DFT results

[PBE+U] cubic SrHfO3: volume = 14 Å³/atom
[PBE+D3(BJ)] Sn2TiS3Se3 (space group P3m1, trigonal): energy of formation = -0.7 eV/atom
[GGA-PBE] BaSrRu2O6 (space group Amm2), +1% uniaxial strain along [100]: lattice constant a = 7.612 Å, lattice constant b = 3.278 Å, lattice constant c = 10.41 Å, density = 6.685 g/cm³, mean distance to the nearest neighbour = 2.137 Å, shortest distance from Sr to its first shell of neighbours = 2.558 Å
[MACE-MPA-0 (machine-learned potential)] BVSi2 (space group R3m, rhombohedral): lowest optical phonon at the zone centre (negative if imaginary) = 167.6 cm⁻¹
[HSE] ZnTlGaO4 (space group R3m), at 4.5 GPa: calculated band gap = 2.0 eV
[HSE] open-framework Si (Si24) (space group Cmcm, orthorhombic): calculated smallest direct gap = 1.172 eV; vs lab value: smallest direct gap 1.39 eV (powder, optical absorption edge)
[GGA-PBE] ordered W0.625Mo0.375 (space group P2, monoclinic), external pressure of 12 GPa: density of states within about 0.2 eV of the Fermi level = 0.500 states/eV per atom
[PBE+D3(BJ)] ordered W0.5Mo0.5S1.75Te0.25 (space group P3m1, trigonal), +2.25% (0001) biaxial strain, out-of-plane dimension fixed: calculated band gap = 0.0 eV
[GGA-PBE] YHg (space group Pm-3m, cubic): volume = 26 Å³/atom; vs lab value: volume 24.96 Å³/atom (diffraction)
[GGA-PBEsol] CoNiSi4 (space group C2/m), -0.75% biaxial strain in the (001) plane: longest distance from Si to its first shell of neighbours = 2.728 Å, strain normal to the (001) plane = 0.768 %
[GW (G0W0 from PBE)] zinc-blende SnC (space group F-43m, cubic): calculated band gap = 1.3 eV
[GGA-PBE] TiHfCN (space group R3m, rhombohedral), uniaxial [0001] strain of +2.4%: volume = 11 Å³/atom
[PBE+D3(BJ)] AlCl3 (space group P321, trigonal) (remark: doubtful: it includes the strain energy of another functional's geometry): energy relative to the R-3c structure = 93.97 meV/atom
[GGA-PBEsol] CaCd2 (space group Imma): density of states within about 0.2 eV of the Fermi level = 0.614 states/eV per atom, melting point = 955.3 K
[HSE06@PBE] BaPbZr2O6 (space group Pmm2, orthorhombic): calculated smallest direct gap = 5.063 eV
[GGA-PBE] Pt2AlO4 (space group Fd-3m, cubic), cell parameters taken from Ni2AlO4 (remark: doubtful): density of states within about 0.4 eV of the Fermi level = 0.794 states/eV per atom
[HSE] WMoSeTe3 (space group P3m1), -2.4% biaxial strain in the (0001) plane, other dimensions held: calculated band gap = 1.0 eV
[CHGNet 0.3.0 (machine-learned potential)] ordered Hf0.5Zr0.5WP2 (space group Pmm2, orthorhombic), -2.25% (010) biaxial strain, out-of-plane dimension fixed: energy relative to the unstrained cell = 21.02 meV/atom, mean in-plane stress, positive in tension = -9.957 GPa
[PBE+D4] InTe (space group P-6m2, hexagonal), -1.5% (0001) biaxial strain: volume = 35 Å³/atom; vs lab value: unstrained InTe (Fm-3m): volume 29.22 Å³/atom (diffraction)
[r²SCAN] Cr5FeSe3Te3 (space group P3m1, trigonal), -1.5% (0001) biaxial strain, out-of-plane dimension fixed: net moment = 1.6 μB/atom
[PET-OMat-S (machine-learned potential)] K2TlScBr6 (space group Fm-3m, cubic), external pressure of 8 GPa: volume = 30 Å³/atom
[PET-OMAD-S (machine-learned potential)] Zr3Ti4N7 (space group C2/m, monoclinic): volume = 10 Å³/atom
[GGA-PBE] MgZn5O6 (space group R3, rhombohedral): hole mass (harmonic mean over directions) = 0.601 m_e
[r²SCAN] Ge2SbGaTe5 (space group P3m1, trigonal): density of states within about 0.2 eV of the Fermi level = 0.248 states/eV per atom